CdCaO2 in P-4m2 | PBEsol (remark: without LO-TO splitting) | top zone-centre optical mode: 429 cm^-1
Sn2Pb3SSe4 in Cm | MACE-MPA-0 (machine-learned potential) (remark: without LO-TO splitting) | top zone-centre optical mode: 167 cm^-1
ordered In0.5Al0.5Sb in R3m, +6.75% shear strain between [1-100] and [0001] | PET-OMat-S (machine-learned potential) (remark: without LO-TO splitting) | top zone-centre optical mode: 293 cm^-1
Ga2AlAs3 in P3m1, +1.6% biaxial strain in the (0001) plane | PBEsol (remark: without LO-TO splitting) | top zone-centre optical mode: 358 cm^-1
zinc(II) sulfide (ZnS) in P63/mmc | r2SCAN (remark: without LO-TO splitting) | top zone-centre optical mode: 303 cm^-1 [measured: ZnS (F-43m): highest zone-centre phonon 277.5 cm⁻¹ (16 K, Raman scattering)]
ordered Ga0.5Al0.5Bi in P-4m2, +2% uniaxial strain along [001], other dimensions held | PBE (remark: without LO-TO splitting) | top zone-centre optical mode: 259 cm^-1
LiScCoH5 in P4/nmm, -1.5% biaxial strain in the (001) plane | PET-OMat-S (machine-learned potential) (remark: without LO-TO splitting) | top zone-centre optical mode: 1806 cm^-1
Cs2AgMnF6 in Fm-3m | MACE-MPA-0 (machine-learned potential) (remark: without LO-TO splitting) | top zone-centre optical mode: 360 cm^-1
ordered Cd0.75Zn0.25Se in Cmmm | PET-MAD-S 1.6 (machine-learned potential) (remark: without LO-TO splitting) | top zone-centre optical mode: 233 cm^-1
FeBC in P63mc | PET-OMat-S (machine-learned potential) (remark: without LO-TO splitting) | top zone-centre optical mode: 939 cm^-1
ordered Cd0.5Zn0.5Te in P3m1, +3% biaxial strain in the (0001) plane, other dimensions held | PET-OMAD-S (machine-learned potential) (remark: without LO-TO splitting) | top zone-centre optical mode: 162 cm^-1
ordered AlP0.5Sb0.5 in R3m, +1% biaxial strain in the (0001) plane, other dimensions held | MACE-MPA-0 (machine-learned potential) (remark: without LO-TO splitting) | top zone-centre optical mode: 398 cm^-1
hcp elemental silver | PBEsol (remark: without LO-TO splitting) | top zone-centre optical mode: 177 cm^-1
Eu2Sc2CAs2 in P-6m2 | SevenNet-l3i5 (machine-learned potential) (remark: without LO-TO splitting) | top zone-centre optical mode: 479 cm^-1
InSn in P63/mmc | PBEsol (remark: without LO-TO splitting) | top zone-centre optical mode: 126 cm^-1
Cu3O2Se in P-6m2 | SevenNet-l3i5 (machine-learned potential) (remark: without LO-TO splitting) | top zone-centre optical mode: 560 cm^-1
ordered Sn0.5Si0.5 in F-43m, -3% biaxial strain in the (111) plane | PET-MAD-S 1.6+D3(BJ) (machine-learned potential) (remark: without LO-TO splitting) | top zone-centre optical mode: 362 cm^-1
cubic aluminium nitride in F-43m, -0.8% biaxial strain in the (001) plane | r2SCAN (remark: without LO-TO splitting) | top zone-centre optical mode: 676 cm^-1 [measured: AlN (F-43m): highest zone-centre phonon 646 cm⁻¹ (film, infrared spectroscopic ellipsometry)]
NiZnGa2 in P-3m1, at 2 GPa | PBEsol (remark: without LO-TO splitting) | top zone-centre optical mode: 288 cm^-1
BaMgTi2O6 in Pmm2 | MACE-MPA-0+D3(BJ) (machine-learned potential) (remark: without LO-TO splitting) | top zone-centre optical mode: 742 cm^-1
ordered Sr0.5Ba0.5H2 in P4/mmm | PBE (remark: without LO-TO splitting) | top zone-centre optical mode: 956 cm^-1
D022 NbAl3 in I4/mmm | LDA (remark: without LO-TO splitting) | top zone-centre optical mode: 370 cm^-1
W4GeC3 in P-43m | MACE-MPA-0 (machine-learned potential) (remark: without LO-TO splitting) | top zone-centre optical mode: 523 cm^-1
In2AlGaN3As in Cm | PBEsol (remark: without LO-TO splitting) | top zone-centre optical mode: 643 cm^-1
half-Heusler TiPtGe | LAK (remark: without LO-TO splitting) | top zone-centre optical mode: 254 cm^-1
NbWAl6 in P4/mmm, at 8 GPa | r2SCAN (remark: without LO-TO splitting) | top zone-centre optical mode: 410 cm^-1
CdZnO2 in P-4m2 | r²SCAN+D3(BJ)-ATM (remark: without LO-TO splitting) | top zone-centre optical mode: 515 cm^-1
ordered Cd0.25Hg0.25Zn0.5S in P3m1 | SevenNet-l3i5+D3(BJ) (machine-learned potential) (remark: without LO-TO splitting) | top zone-centre optical mode: 329 cm^-1
Zn6SSe4Te in P3m1 | PET-OMat-S (machine-learned potential) (remark: without LO-TO splitting) | top zone-centre optical mode: 299 cm^-1
Fe3Pt2Ni3 in P4mm | MACE-MPA-0 (machine-learned potential) (remark: without LO-TO splitting) | top zone-centre optical mode: 239 cm^-1
Ti2NbVO8 in Immm | PET-OMat-S (machine-learned potential) (remark: without LO-TO splitting) | top zone-centre optical mode: 773 cm^-1
Al4P3As in Amm2, +1.2% uniaxial strain along [010] | r2SCAN (remark: without LO-TO splitting) | top zone-centre optical mode: 428 cm^-1